Simulation summary

[DFT (PBEsol)] tetragonal Sr₂TiSnO₆ [P4/mmm], at a pressure of 9 GPa: lattice constant a = 5.535 Å, lattice constant c = 3.929 Å, density = 6.039 g/cm³, mean distance to the nearest neighbour = 2.097 Å, shortest distance from Sn to its first shell of neighbours = 1.965 Å, longest distance from Sn to its first shell of neighbours = 2.007 Å
[DFT (PBE)] AlB2-type YB2 [P6/mmm], +1% biaxial strain in the (0001) plane: lattice constant a = 3.329 Å, lattice constant c = 3.838 Å, density = 4.984 g/cm³, mean distance to the nearest neighbour = 2.187 Å, shortest distance from B to its first shell of neighbours = 1.922 Å, longest distance from B to its first shell of neighbours = 1.922 Å [observed: unstrained YB2 (AlB2 type, P6/mmm): density = 5.05 g/cm³ (calculated from lattice parameters); unstrained YB2 (P6/mmm): a = 3.29, c = 3.835 Å (diffraction)]
[DFT (PBE)] hexagonal Nb₇Ni₆B₈ [P6/m]: lattice constant a = 8.943 Å, lattice constant c = 3.327 Å
[DFT (LDA)] monoclinic Nb₂Mo₄IrPt [Pm], +0.8% uniaxial deformation along [010]: lattice constant a = 4.969 Å, lattice constant b = 5.006 Å, lattice constant c = 4.981 Å, density = 12.83 g/cm³, mean distance to the nearest neighbour = 2.539 Å, shortest distance from Pt to its first shell of neighbours = 2.767 Å
[DFT (r2SCAN)] SnPbGe2 [Pmn21], -2% biaxial strain in the (001) plane: lattice constant a = 4.315 Å, lattice constant b = 8.643 Å, lattice constant c = 6.352 Å, density = 6.605 g/cm³, mean distance to the nearest neighbour = 2.659 Å, shortest distance from Pb to its first shell of neighbours = 2.711 Å
[DFT (PBEsol)] Sn3PtS7Se [R3m], +1% uniaxial strain along [0001]: lattice constant a = 7.371 Å, lattice constant c = 17.71 Å, density = 5.110 g/cm³, mean distance to the nearest neighbour = 2.476 Å, shortest distance from Pt to its first shell of neighbours = 2.387 Å, longest distance from Pt to its first shell of neighbours = 2.391 Å
[DFT (PBEsol)] NiAl7 [C2/m], -2.25% biaxial strain in the (001) plane: lattice constant a = 17.51 Å, lattice constant b = 2.757 Å, lattice constant c = 4.853 Å, density = 3.517 g/cm³, mean distance to the nearest neighbour = 2.635 Å, shortest distance from Ni to its first shell of neighbours = 2.536 Å
[DFT (PBE)] orthorhombic VReIrPt [Pmm2], biaxially strained by -4.5% in the (001) plane: lattice constant a = 2.602 Å, lattice constant b = 4.199 Å, lattice constant c = 4.981 Å, density = 19.05 g/cm³, mean distance to the nearest neighbour = 2.602 Å, shortest distance from Pt to its first shell of neighbours = 2.602 Å
[DFT (PBEsol)] triclinic ordered AgGaSe₀.₅S₁.₅ [P1]: lattice constant a = 6.740 Å, lattice constant b = 6.800 Å, lattice constant c = 7.931 Å, density = 5.067 g/cm³, mean distance to the nearest neighbour = 2.333 Å, shortest distance from Ga to its first shell of neighbours = 2.173 Å
[DFT (r2SCAN)] orthorhombic AuAg₂CuIn₁₂ [Pmm2], biaxially strained by +1.6% in the (100) plane: lattice constant a = 4.613 Å, lattice constant b = 6.069 Å, lattice constant c = 14.22 Å, density = 7.732 g/cm³, mean distance to the nearest neighbour = 2.791 Å, shortest distance from Au to its first shell of neighbours = 2.798 Å
[PBE+U] SbFeAl2O6 [R3]: lattice constant a = 5.150 Å, lattice constant c = 13.91 Å
[DFT (LDA)] trigonal ordered Cd₀.₅Zn₀.₅S₀.₅Se₀.₅ [P3m1], -3.6% uniaxial deformation along [0001]: lattice constant a = 4.048 Å, lattice constant c = 19.07 Å, density = 5.316 g/cm³, mean distance to the nearest neighbour = 2.389 Å, shortest distance from Zn to its first shell of neighbours = 2.278 Å, longest distance from Zn to its first shell of neighbours = 2.440 Å
[DFT (PBE)] tetragonal BeSO₄ [I4̄], at a pressure of 8 GPa: lattice constant a = 4.195 Å, lattice constant c = 6.956 Å, density = 2.851 g/cm³, mean distance to the nearest neighbour = 1.499 Å, shortest distance from S to its first shell of neighbours = 1.478 Å, longest distance from S to its first shell of neighbours = 1.478 Å [observed: BeSO4 (I-4) at ambient pressure: a = 4.49, c = 6.9 Å (diffraction); BeSO4 (tetragonal, I-4) at ambient pressure: density = 2.443 g/cm³ (298 K)]
[DFT (r2SCAN)] TaNb2AsO10 [Pm], -3% uniaxial strain along [010]: lattice constant a = 3.925 Å, lattice constant b = 3.654 Å, lattice constant c = 12.82 Å, density = 5.436 g/cm³, mean distance to the nearest neighbour = 1.821 Å, shortest distance from As to its first shell of neighbours = 1.654 Å
[DFT (PBEsol)] hexagonal Co₆TiSiGe₅ [P6mm]: lattice constant a = 4.925 Å, lattice constant c = 7.616 Å, density = 8.228 g/cm³, mean distance to the nearest neighbour = 2.407 Å, shortest distance from Si to its first shell of neighbours = 2.519 Å, longest distance from Si to its first shell of neighbours = 2.534 Å
[PBE+D3(BJ)] tetragonal Ta₂Se [P4/nmm]: lattice constant a = 3.364 Å, lattice constant c = 9.645 Å, density = 13.42 g/cm³, mean distance to the nearest neighbour = 2.715 Å [observed: a = 3.375, c = 9.832 Å (diffraction)]
[DFT (r2SCAN)] hexagonal YCl₃ [P6₃/m], at a pressure of 2 GPa: lattice constant a = 7.255 Å, lattice constant c = 4.008 Å, density = 3.549 g/cm³, mean distance to the nearest neighbour = 2.772 Å, shortest distance from Y to its first shell of neighbours = 2.772 Å, longest distance from Y to its first shell of neighbours = 2.883 Å [observed: YCl3 (monoclinic, C2/m) at ambient pressure: density = 2.61 g/cm³ (298 K, X-ray density)]
[DFT (PBE)] hexagonal ordered Ni₂Ge₀.₅Si₀.₅ [P6̄m2]: lattice constant a = 3.972 Å, lattice constant c = 5.048 Å, density = 8.079 g/cm³, mean distance to the nearest neighbour = 2.354 Å
[PBE+D3(BJ)] trigonal ordered SnS₁.₅Se₀.₅ [P3m1], biaxially strained by +1.5% in the (112̄0) plane: lattice constant a = 3.746 Å, lattice constant c = 11.97 Å, density = 4.758 g/cm³, mean distance to the nearest neighbour = 2.610 Å, shortest distance from Se to its first shell of neighbours = 2.690 Å, longest distance from Se to its first shell of neighbours = 2.708 Å
[DFT (PBE)] tetragonal LaGdV₂O₆ [P4/mmm], at a pressure of 4 GPa (remark: not the ground state): lattice constant a = 3.836 Å, lattice constant c = 7.669 Å, density = 7.269 g/cm³, mean distance to the nearest neighbour = 2.070 Å, shortest distance from O to its first shell of neighbours = 1.892 Å, longest distance from O to its first shell of neighbours = 1.943 Å
[DFT (PBE)] W2MoSi6 [C222]: lattice constant a = 4.616 Å, lattice constant b = 8.004 Å, lattice constant c = 6.638 Å, density = 8.561 g/cm³, mean distance to the nearest neighbour = 2.574 Å, shortest distance from Mo to its first shell of neighbours = 2.583 Å
[DFT (PBE)] orthorhombic PbCdTe₂ [Pmn2₁]: lattice constant a = 4.674 Å, lattice constant b = 12.16 Å, lattice constant c = 4.899 Å, density = 6.854 g/cm³, mean distance to the nearest neighbour = 2.952 Å
[DFT (PBEsol)] monoclinic LuYNi₄Si₄ [C2/m], biaxially strained by +1.5% in the (001) plane: lattice constant a = 10.33 Å, lattice constant b = 3.964 Å, lattice constant c = 7.751 Å, density = 6.945 g/cm³, mean distance to the nearest neighbour = 2.416 Å, shortest distance from Si to its first shell of neighbours = 2.255 Å
[PBE+U] monoclinic RbK₅Cr₂O₇ [Pc]: lattice constant a = 6.645 Å, lattice constant b = 9.365 Å, lattice constant c = 11.32 Å, β of the conventional cell = 123.1 °